## AgLiCl2 (R-3m, No. 166), (10-10) facet, thickness t = 4.3 Å
HSE06@PBE results
computed energy band gap: 3.0 eV

## LiCuS (P4_2/mmc, No. 131)
DFT (PBE) results
computed energy band gap: 0.4 eV
measured: LiCuS (phase not stated): optical gap = 2.0 eV (assuming indirect transition, sputtered film, optical transmission and reflection)

## gamma-SnF2
DFT (PBE) results
computed energy band gap: 3.2 eV

## BaAg2SnS4 (I222, No. 23), (010) facet, thickness t = 10.7 Å
HSEsol results
computed energy band gap: 2.2 eV
measured: bulk BaAg2SnS4 (I222): band gap = 1.77 eV (powder, UV-Vis-NIR diffuse reflectance)